CoPt<sub>3</sub>GeSi<sub>3</sub> (Pm), -1.5% strain applied along the [100] axis; DFT (PBE); mean atomic volume 14.7 Å³ per atom
ordered Al<sub>0.5</sub>Ga<sub>0.5</sub>N (P3m1); DFT (PBEsol); mean atomic volume 10.9 Å³ per atom
MnNBr (P-6m2); rVV10 (remark: not the ground state); mean atomic volume 18.9 Å³ per atom
Zn<sub>2</sub>SnGeO<sub>6</sub> (R3), +0.75% (10-10) biaxial strain; rigid-ion Morse (force field); mean atomic volume 10.3 Å³ per atom
NbV (Cmmm), +1.2% (010) biaxial strain; DFT (PBEsol); mean atomic volume 15.5 Å³ per atom
In8P5As2Sb (R3m); DFT (PBEsol); mean atomic volume 27.1 Å³ per atom
W2MoReS8 (P3m1), -1.2% uniaxial strain along [11-20]; PBE+D3(BJ); mean atomic volume 17.1 Å³ per atom
CdAs<sub>2</sub> (I4<sub>1</sub>22); CHGNet 0.3.0 (machine-learned potential); mean atomic volume 26.2 Å³ per atom
LaPt<sub>5</sub> (P6/mmm); PET-OMAD-S (machine-learned potential); mean atomic volume 18.4 Å³ per atom; vs expt.: volume 18.42 Å³/atom (diffraction)
Y2ScAlO6 (P-6m2), -0.5% biaxial strain in the (0001) plane; MACE-MPA-0 (machine-learned potential); mean atomic volume 12.9 Å³ per atom
Ba<sub>2</sub>ZnTeO<sub>6</sub> (Fm-3m); MACE-MPA-0 (machine-learned potential); mean atomic volume 14.2 Å³ per atom
thiospinel CuTi<sub>2</sub>S<sub>4</sub>, -2% (001) biaxial strain; DFT (PBE); mean atomic volume 17.6 Å³ per atom; vs expt.: unstrained CuTi2S4 (Fd-3m): volume 17.89 Å³/atom (293 K, diffraction)
CrB-type CaSi; DFT (PBE); mean atomic volume 23.8 Å³ per atom; vs expt.: volume 24.22 Å³/atom (diffraction)
LaTaO<sub>4</sub> (P-4m2); RPBE; mean atomic volume 13.1 Å³ per atom; vs expt.: LaTaO4 (Cmc21): volume 13.61 Å³/atom (diffraction)
NaLiTa<sub>2</sub>O<sub>6</sub> (R3), +1.5% strain applied along the [0001] axis; DFT (PBE); mean atomic volume 11.8 Å³ per atom
ReMn<sub>5</sub>Pt<sub>2</sub> (Amm2), -0.8% strain applied along the [001] axis; DFT (PBEsol); mean atomic volume 12.0 Å³ per atom
TiTaNb<sub>2</sub>N<sub>4</sub> (P4/mmm), under 4.5 GPa; PET-OMat-S (machine-learned potential); mean atomic volume 10.5 Å³ per atom
Sr<sub>2</sub>InNbO<sub>6</sub> (P4/mmm); DFT (PBEsol); mean atomic volume 13.7 Å³ per atom; vs expt.: Sr2InNbO6 (P21/c): volume 13.36 Å³/atom (diffraction)
half-Heusler ScPtSb; DFT (PBE); mean atomic volume 21.8 Å³ per atom
HTaO<sub>3</sub> (R-3c); DFT (PBEsol); mean atomic volume 8.9 Å³ per atom
CdZn3S2Te2 (P-4m2), +1.6% biaxial strain in the (001) plane; DFT (LDA); mean atomic volume 24.6 Å³ per atom
ordered Mg<sub>0.75</sub>Zn<sub>0.25</sub>O (R-3m), under 9 GPa; DFT (PBEsol); mean atomic volume 9.0 Å³ per atom
CoPtNi (Imm2); EAM (force field); mean atomic volume 12.0 Å³ per atom
In<sub>2</sub>GaAlSe<sub>6</sub> (R3); DFT (PBE); mean atomic volume 24.1 Å³ per atom